Computed values

DFT-PBEsol run on antiperovskite Mn₃GaC, spin polarisation off finished: volume = 10.4 Å³ per atom; vs experiment: Mn3GaC (Pm-3m): volume = 11.83 Å³/atom (diffraction)
r2SCAN+D4 run on zinc-blende gallium nitride, +1% isotropic strain within the (110) plane finished: hole mass (harmonic mean over directions) = 0.377 m_e, energy relative to the unstrained cell = 2.940 meV/atom, mean in-plane stress, positive in tension = 4.253 GPa; vs experiment: unstrained GaN (phase not stated): hole mass = 0.6 m_e (4 K)
DFT-PBE run on PbMg₃Se₂Te₂ (space group R3m) finished: computed band gap = 0.64 eV
DFT-PBE run on tungsten molybdenum silicide W₂MoSi₆ (space group C222) finished: volume = 13.6 Å³ per atom